Calculated properties

formula, symmetry, system, theory, remark, result, experiment
Ge5S2SeTe2, I4mm, -, DFT-r2SCAN, doubtful, strong optical absorption onset E_onset at 10 μm⁻¹ 0.843 eV, -
cubic ZrO2, -, -, RPA@r2SCAN, -, formation enthalpy -3.65 eV per atom, "ZrO2 (monoclinic, P21/c): formation enthalpy -258.1 kcal/mol"
Hf2Rh2GaAl, P-6m2, -, LAK, -, average DOS within approximately ±0.2 eV of the Fermi level 0.562 states/eV per atom, -
KCN5O2, Cc, "(001) biaxial strain, ε = -1.5%", DFT-HSE06, -, largest C–ligand distance in the first coordination shell 1.422 Å; out-of-plane strain normal to (001) 1.536 %, -
InZnBi, Cm, -, PET-OMAD-S (machine-learned potential), -, lowest ω_opt(Γ) (< 0 if imaginary) 19.58 cm⁻¹, -
Zn2AuAl, P4/mmm, in the Ag2AuAl lattice, DFT (LDA), -, average DOS within approximately ±0.2 eV of the Fermi level 0.328 states/eV per atom, -
TiFe2Sn, P4/mmm, -, MACE-MPA-0 (machine-learned potential), without LO-TO splitting, highest-frequency Γ mode without LO–TO splitting 254 cm⁻¹, -
C20H8S2, P21/c, at 1.5 GPa, PET-OMAD-S+D3(BJ) (machine-learned potential), -, average volume per atom 9.3 Å^3/atom, "C20H8S2 (P21/c) at ambient pressure: volume 10.75 Å³/atom (173 K, diffraction)"
Ir2Co8Ni, C2/m, -, PET-OMat-S (machine-learned potential), -, average volume per atom 11.6 Å^3/atom, -
M'-LuTaO4, P2/c, "(100) biaxial strain, ε = -2%", DFT-r2SCAN, -, CBM effective mass 1.93 m₀, -
ZrTe5, Cmcm, uniaxial strain ε = -0.75% along [001], revPBE0, -, calculated minimum direct band gap 0.534 eV, "unstrained ZrTe5 (orthorhombic Cmcm): band gap 0.01 eV (single crystal, 2 K, magneto-optical transmission)"
MgZn6S6Se, R3m, -, PET-OMat-S+D3(BJ) (machine-learned potential), -, B0 71 GPa, -
Th3P4-type Sm3S4, -, -, TM, doubtful: it includes the strain energy of another functional's geometry, formation enthalpy -2.28 eV per atom, -
Al2B3P4As, R3m, "(0001) biaxial strain, ε = -2%", DFT-PBEsol, -, strain energy Es 9.430 meV atom⁻¹; average in-plane stress (tensile positive) -4.828 GPa, -
C16H48Ge4In2P2, P-1, -, SOGGA, -, CBM effective mass 0.51 m₀, -
Ti6PtIn, Pm-3, at 3 GPa, rev-vdW-DF2, -, average DOS within approximately ±0.2 eV of the Fermi level 1.190 states/eV per atom, -
ordered Zn0.5Cd0.5Sb4, P-1, -, PET-MAD-S 1.6 (machine-learned potential), -, average volume per atom 31.4 Å^3/atom, -
SrP3, C2/m, -, DFT-r2SCAN, -, lattice parameter a 9.190 Å; b-axis lattice constant 7.339 Å; lattice parameter c 5.750 Å; crystal density 3.367 g/cm^3; mean NN distance 2.399 Å; angle between the a and c axes of the conventional cell 113.3 deg, "a = 9.199 Å (quoted crystal data, on the paper's own axes)"
NaSrHgBi, F-43m, -3% biaxial strain in the (001) plane, GLLB-SC, -, CBM effective mass 0.21 m₀, -
WSn2S4Se2, C2/m, -, rVV10, -, formation enthalpy -0.39 eV per atom, -
TiRu8, I4/mmm, -, DFT-r2SCAN, -, calculated E_gap 0.00 eV, -
MnCo2Ni8, C2/m, -, DFT-PBEsol, -, lattice parameter a 12.58 Å; b-axis lattice constant 3.477 Å; lattice parameter c 5.486 Å; crystal density 9.197 g/cm^3; mean NN distance 2.436 Å; angle between the a and c axes of the conventional cell 104.9 deg, -
Cs2AgAuCl5F, Fmm2, -, DFT-HSE06, -, formation enthalpy -1.28 eV per atom, -
C22I14, C2/m, -, r2SCAN+rVV10, -, CBM effective mass 0.63 m₀, -
Sn3CuNi2, R-3c, -, DFT-PBEsol, without LO-TO splitting, highest-frequency Γ mode without LO–TO splitting 259 cm⁻¹, -
Ca2FeTaO6, P4/mmm, -, mBEEF, "doubtful: the k-mesh, or the interpolation on it, may be too coarse", maximum local spin moment 4.016 Bohr magnetons, -
HfTa4Mo, Amm2, -, MACE-MPA-0 (machine-learned potential), without LO-TO splitting, highest-frequency Γ mode without LO–TO splitting 162 cm⁻¹, -
MnAlGe, Pmmn, spins up-down-up-down, DFT-HSE06, -, calculated E_gap 0.00 eV, "MnAlGe (P4/nmm): band gap 0 eV (metallic, no gap)"
Ni2FeCo, I-4m2, -, DFT-PBEsol, -, elastic-constant Debye temperature TD 529.4 K, -
Y2FeCoGe4, C2, -, DFT-PBEsol, -, average volume per atom 17.3 Å^3/atom, -
Mg4S2SeTe, P3m1, "under biaxial strain of +2% in the (0001) plane, other dimensions fixed", DFT-PBEsol, -, calculated E_gap 1.39 eV, -
CdAl4As2P2S, Pm, "(001) biaxial strain, ε = -0.75%", HSEsol, -, calculated E_gap 1.99 eV, -